Simulation summary

PBEsol gives Lu2GaAlO6 (Cm) a D_calc of 7.587 g/cc, a mean nearest-neighbour (NN) spacing of 1.954 Å, an a of 12.23 Å, a b of 3.116 Å, a c-axis lattice parameter of 6.531 Å and a conventional-cell β of 107.4 °.

PBE gives B₂CrFe (I4₁md, tetragonal) an enthalpy of formation of -0.43 eV atom⁻¹.

MACE-MPA-0 (machine-learned potential) predicts that NiAs-type molybdenum mononitride (P6₃/mmc, hexagonal) (-0.5% axial strain in the [0001] direction) has a lowest zone-center optical phonon frequency (negative if imaginary) of 53.47 cm^-1.

PBE gives NiO (R-3m) (+3% biaxial strain in the (0001) plane, other dimensions held) a mean nearest-neighbour (NN) spacing of 2.138 Å, a minimum first-shell distance around O of 2.138 Å and a longest O bond length in the first coordination shell of 2.138 Å.

r²SCAN predicts that Ge2Sb2Se5 (Cm) (+1.6% biaxial strain in the (010) plane, other dimensions held) has a mean nearest-neighbour (NN) spacing of 2.621 Å, a minimum first-shell distance around Ge of 2.515 Å and a longest Ge bond length in the first coordination shell of 3.400 Å.

revPBE gives Sn3SiO8 (Immm) a harmonic mean of the directional hole effective masses of 1.434 m0.

PBE+D3(BJ) predicts that MgCuPI (R3m) has a D_calc of 4.608 g/cc, a mean nearest-neighbour (NN) spacing of 2.545 Å, an a of 3.873 Å, a c-axis lattice parameter of 20.45 Å and an avg. NN distance at the I site (3 neighbors) of 2.873 Å.

PBE predicts that CdZnSSe (Cm) (+1.5% biaxial strain in the (010) plane) has an effective mass of electrons of 0.10 m0.

LDA predicts that a sheet of MoS2 (+1% uniaxial strain along a shortest lattice vector, other dimensions held) has an E_vac − E_CBM of 4.24 eV.

PET-OMat-S (machine-learned potential) gives wurtzite AlAs (P63mc) a mean atomic volume of 23.6 Å^3/atom. Experiment gives AlAs (F-43m) a volume of 22.67 Å³/atom (diffraction).

LDA gives L12 Ni3Fe (Pm-3m) a net magnetization of 1.14 μB per atom. As measured, it has a saturation moment per atom of 1.2 μB (Cu3Au type, 0 K, ordered state).

WC gives Co₂GeSi (P2₁, monoclinic) ((001) biaxial strain, ε = +3%) a computed band-gap energy of 0.00 eV.

PBEsol predicts that Mg₃O₄Zn (Pmm2, orthorhombic) has a lowest zone-center optical phonon frequency (negative if imaginary) of 90.80 cm^-1, a mean high-frequency relative permittivity of 3.396 and a n_avg (long-wavelength limit, mean over directions) of 1.843.

HSE06 gives C40 chromium disilicide (P6₂22, hexagonal) (+3% axial strain in the [0001] direction) a computed lowest direct band-gap energy E_dir of 1.670 eV. Measurements on unstrained CrSi2 (P6222) find a smallest direct gap of 0.67 eV (optical absorption).

PBEsol predicts that AlCoNiRu (F4̄3m, cubic) has a net magnetization of 0.47 μB per atom.

r²SCAN gives Ge4ScBi3Te10 (Pm) (remark: doubtful) a computed band-gap energy of 0.51 eV.

MACE-MPA-0 (machine-learned potential) gives LiAlNb2O6 (Pmm2) a mean atomic volume of 12.2 Å^3/atom.

r²SCAN gives Mn₂SeTe (C222, orthorhombic) (+2% axial strain in the [001] direction) a computed band-gap energy of 1.51 eV. When Mn2SeTe (alloy, P63mc) is measured, the band gap is 2.7 eV (film, UV-visible optical transmission).

rSCAN gives Ba₃HfO₉Ti₂ (P4/mmm, tetragonal) (+2% axial strain in the [001] direction) a harmonic mean of the directional hole effective masses of 1.771 m0.

PBEsol predicts that Al₂InN₆Sc₃ (P3m1, trigonal) has a D_calc of 4.091 g/cc, a mean nearest-neighbour (NN) spacing of 1.998 Å, an a of 3.379 Å, a c-axis lattice parameter of 15.92 Å and an avg. NN distance at the Sc site (4 neighbors) of 2.066 Å.

PBE predicts that L12 Fe₃Ga (remark: without LO-TO splitting) has a top zone-centre optical mode of 286 cm^-1.

r²SCAN gives Ba₅CNi₄O₁₃ (Pm, monoclinic) a net magnetization of 0.18 μB per atom.

LDA predicts that a sheet of C₂CoN₂S₂ (+1% equibiaxial in-plane strain) has a work function φ of 4.67 eV.

PET-OMat-S (machine-learned potential) gives Al₄As₃InSb₂ (R3m, rhombohedral) a polycrystalline shear modulus in the Voigt-Reuss-Hill approximation of 30.40 GPa, an E_Hill of 76.87 GPa, an elastic stiffness constant C11 of 99.20 GPa, an elastic stiffness constant C12 of 34.54 GPa, an elastic stiffness constant C13 of 28.06 GPa and an elastic stiffness constant C33 of 109.6 GPa.